First-principles data

r2SCAN predicts that ZnGa2SnN4 (space group Pmm2) has a lattice constant a of 3.281 Å, a lattice constant b of 6.549 Å, a lattice constant c of 4.633 Å, a density of 6.331 g/cm³ and a mean distance to the nearest neighbour of 1.964 Å.

PBEsol gives CdSnO3 (space group Pnma) a lattice constant a of 5.595 Å, a lattice constant b of 7.914 Å, a lattice constant c of 5.476 Å, a density of 7.645 g/cm³ and a mean distance to the nearest neighbour of 2.105 Å. As measured, it has a = 5.575, b = 7.871, c = 5.459 Å (powder, on the paper's own axes) and a density of 7.615 g/cm³ (perovskite type, X-ray cell volume).

r2SCAN gives Zr2As (space group I4/mmm) (-1% uniaxial strain along [001]) a lattice constant a of 3.953 Å, a lattice constant c of 15.07 Å, a density of 7.259 g/cm³, a mean distance to the nearest neighbour of 2.771 Å, a shortest distance from Zr to its first shell of neighbours of 2.759 Å and a longest distance from Zr to its first shell of neighbours of 2.872 Å.

r2SCAN predicts that Pb3SnS4 (space group R-3m) has a lattice constant a of 4.196 Å, a lattice constant c of 41.13 Å, a density of 6.899 g/cm³, a mean distance to the nearest neighbour of 2.958 Å, a shortest distance from Pb to its first shell of neighbours of 2.980 Å and a longest distance from Pb to its first shell of neighbours of 2.987 Å.

r2SCAN gives B4P2AsSb (space group P-4m2) (-3% uniaxial strain along [001]) a lattice constant a of 3.390 Å, a lattice constant c of 9.316 Å, a density of 4.683 g/cm³, a mean distance to the nearest neighbour of 2.025 Å, a shortest distance from B to its first shell of neighbours of 1.986 Å and a longest distance from B to its first shell of neighbours of 2.189 Å.

r2SCAN gives Cs3KAu2AsP (space group Pm) (+1% biaxial strain in the (001) plane) a lattice constant a of 6.537 Å, a lattice constant b of 6.697 Å, a lattice constant c of 6.771 Å, a density of 5.575 g/cm³, a mean distance to the nearest neighbour of 3.016 Å and a shortest distance from Au to its first shell of neighbours of 2.388 Å.

r2SCAN gives Ti6Al2N (space group P-3m1) a lattice constant a of 5.781 Å, a lattice constant c of 4.697 Å, a density of 4.338 g/cm³ and a mean distance to the nearest neighbour of 2.245 Å.

rVV10 predicts that Sn2TiSe4Te2 (space group C2/m) (at 4.5 GPa) has a lattice constant a of 13.05 Å, a lattice constant b of 3.743 Å, a lattice constant c of 9.494 Å, a density of 6.227 g/cm³, a mean distance to the nearest neighbour of 2.689 Å and a shortest distance from Te to its first shell of neighbours of 2.915 Å.

r2SCAN predicts that LN-type ZnSnO3 (+1% biaxial strain in the (11-20) plane) has a lattice constant a of 5.298 Å, a lattice constant c of 14.16 Å, a density of 6.780 g/cm³, a mean distance to the nearest neighbour of 2.005 Å, a shortest distance from Sn to its first shell of neighbours of 2.042 Å and a longest distance from Sn to its first shell of neighbours of 2.116 Å. Experimentally, unstrained ZnSnO3 (R3c) has a = 5.262, c = 14.003 Å (powder).

r2SCAN predicts that CaAg2 (space group Imma) (+1.5% biaxial strain in the (010) plane) has a lattice constant a of 4.748 Å, a lattice constant b of 7.181 Å, a lattice constant c of 8.235 Å, a density of 6.051 g/cm³, a mean distance to the nearest neighbour of 2.923 Å and a shortest distance from Ag to its first shell of neighbours of 2.772 Å. Experimentally, CaAg2 (Imma) has a = 4.68, b = 7.26, c = 8.14 Å (diffraction, on the paper's own axes).

r2SCAN+D3(BJ) predicts that skippenite (Bi2Se2Te) has a lattice constant a of 4.234 Å, a lattice constant c of 29.79 Å, a density of 7.578 g/cm³, a mean distance to the nearest neighbour of 2.942 Å and a shortest distance from Bi to another atom of 2.870 Å. In experiments on it, a = 4.183, c = 29.12 Å (skippenite) and the density is 7.94 g/cm³ (skippenite, calculated from X-ray cell).

r2SCAN gives NbRhCu4 (space group F-43m) (at 3 GPa) a lattice constant a of 6.691 Å, a density of 9.979 g/cm³, a mean distance to the nearest neighbour of 2.497 Å, a shortest distance from Rh to its first shell of neighbours of 2.773 Å, a longest distance from Rh to its first shell of neighbours of 2.897 Å and a change in volume of -1.402 %.

r2SCAN predicts that Tl2MnSnTe4 (space group I-42m) has a lattice constant a of 8.648 Å, a lattice constant c of 7.129 Å, a density of 6.807 g/cm³ and a mean distance to the nearest neighbour of 2.976 Å. In experiments on it, a = 8.45 Å.

r2SCAN predicts that Cd5Sn3Se8 (space group R-3m) (+3% biaxial strain in the (0001) plane) has a lattice constant a of 8.484 Å, a lattice constant c of 19.46 Å, a density of 6.366 g/cm³, a mean distance to the nearest neighbour of 2.905 Å, a shortest distance from Se to its first shell of neighbours of 2.874 Å and a longest distance from Se to its first shell of neighbours of 3.002 Å.

HSE06 predicts that Co2SbAsS2 (space group P21) (+3% uniaxial strain along [001]) has a lattice constant a of 5.667 Å, a lattice constant b of 5.670 Å, a lattice constant c of 5.867 Å, a density of 6.671 g/cm³, a mean distance to the nearest neighbour of 2.320 Å and a shortest distance from Sb to its first shell of neighbours of 2.445 Å.

r2SCAN gives Mg2CdZnS4 (space group R3m) a lattice constant a of 3.698 Å, a lattice constant c of 36.35 Å, a density of 4.104 g/cm³ and a mean distance to the nearest neighbour of 2.598 Å.